Computed values

| compound | symmetry | system | functional | theoretical bandgap [eV] | observed |
|---|---|---|---|---|---|
| manganese | Cmcm, no. 63 | (0 1 0) surface plane, t_film = 13.7 Å | HSE06 hybrid DFT | 0.00 | bulk Mn (β, P4132): band gap 0 eV (metallic, no gap) |
| InCd₂NaS₄ | I-42m, no. 121 | (1 0 0) surface plane, t_film = 6.0 Å | HISS | 2.93 | - |
| Cu₃NiCo₂ | P3m1, no. 156 | (11-20) surface plane, t_film = 4.9 Å | GGA-PBEsol | 0.00 | - |
| Ga₃InN₂As₂ | R3m, no. 160 | (11-20) surface plane, t_film = 7.2 Å | DFT-LDA | 0.48 | - |
| FeRhCo2 | I-4m2 | (100) surface, 7.2 Å film | PBEsol+DMFT | 0.00 | - |
| ZnRh₅ | P4/mmm, no. 123 | (1 0 1) surface plane, t_film = 13.1 Å | HSE12s | 0.00 | - |
| Fe₂SSe | P4mm, no. 99 | - | PBEsol+DMFT | 0.00 | - |
| AuSrAs | P6₃/mmc, no. 194 | (11-20) surface plane, t_film = 4.5 Å | HISS | 1.43 | - |
| Sb₂SeTe₂ | P2/m, no. 10 | 2D slab, 3-layer | HSE12 | 0.75 | bulk Sb2SeTe2 (alloy, R-3m): band gap 0.42 eV (98 K, FTIR) |
| RuW₂Ta₃ | P4/mmm, no. 123 | (1 1 0) surface plane, t_film = 4.5 Å | r2SCAN+SOC | 0.00 | - |
| Au₄Ca₃Ge₂ | C2/m, no. 12 | - | optB88-vdW | 0.00 | - |
| Au₄RhY₅ | P4/mmm, no. 123 | (1 0 1) surface plane, t_film = 10.3 Å | HSE06 hybrid DFT | 0.00 | - |
| MgYScPd3 | I4/mmm | - | r2SCAN+D3(BJ) | 0.00 | - |
| TaNbW2 | Fm-3m | - | HSE06 hybrid DFT | 0.00 | - |
| Hf₃S₃Se₂Te | R3, no. 146 | 2D slab, 2-layer | r2SCAN+D3(BJ) | 0.81 | - |
| SnPdS₄ | P-1, no. 2 | - | DD-r2SCANH | 0.99 | - |
| Cd₃Zn₃Ru | C2/m, no. 12 | - | SCAN+rVV10 | 0.00 | - |
| AlCo₂Fe₂ | R-3m, no. 166 | - | TASK | 0.00 | - |
| SnAu | Pnma, no. 62 | - | HSE06 hybrid DFT | 0.00 | SnAu (B8_1, P63/mmc): band gap 0 eV (a metal, no gap) |
| Bi₂Ni₂TiMg | I-42d, no. 122 | - | r2SCAN0 | 1.12 | - |
| Ga₃Co₂Ti₃ | P-62m, no. 189 | (10-10) surface plane, t_film = 11.4 Å | HSE06 hybrid DFT | 0.00 | - |
| GaIn₃PSb₃ | Cm, no. 8 | - | HSE06 hybrid DFT | 0.38 | - |
| Rh₂CeGe₂ | I4/mmm, no. 139 | - | r2SCAN meta-GGA | 0.00 | - |
| alumina | C2/c, no. 15 | (0 1 0) surface plane, t_film = 11.5 Å | DFT-LDA | 3.60 | bulk Al2O3 (phase not stated): band gap 9.0 eV (approximate) |